HSE06+D3 run on P2Te3 (R-3m) finished: calculated bandgap = 0.00 eV
HSE06 run on Zn2Na2S3 (P21/c) finished: calculated bandgap = 3.24 eV; vs expt.: Zn2Na2S3 (C2/c): band gap 3.6 eV (powder, diffuse reflectance)
r2SCAN run on Pb2Rh3La (P6/mmm) finished: calculated bandgap = 0.00 eV
HSE06 run on GaZn3AgS5 (P1) finished: calculated bandgap = 2.91 eV
r2SCAN run on Hf4Bi3Te (P-6m2) finished: calculated bandgap = 0.00 eV
r2SCAN0 run on SnSr16Si7O32 (P1) finished: calculated bandgap = 6.76 eV
HSE06 run on Be2BaN2 (I4/mcm) finished: calculated bandgap = 2.31 eV
r2SCAN+U run on GdVO3 (Pnma) finished: calculated bandgap = 0.88 eV
HSE06 run on CdAgBr3 (P21) finished: calculated bandgap = 3.02 eV
r2SCAN+rVV10 run on RuMgB (Fddd) finished: calculated bandgap = 0.00 eV
r2SCANh run on NiZnSi2O6 (C2/c) finished: calculated bandgap = 4.84 eV
DD-r2SCANH with spin-orbit coupling run on ZnSiAsP (I212121) finished: calculated bandgap = 1.83 eV
HSE06 run on Al72SbO72N23 (P3m1) finished: calculated bandgap = 3.12 eV
r2SCAN+rVV10 run on Bi2PbCs2 (C2/m) finished: calculated bandgap = 0.16 eV
an optimally tuned hybrid with spin-orbit coupling run on InMg2AgSe4 (Cm) finished: calculated bandgap = 1.68 eV
r2SCAN+rVV10 run on K2NiF4-type Rb2MgF4 (I4/mmm) finished: calculated bandgap = 7.32 eV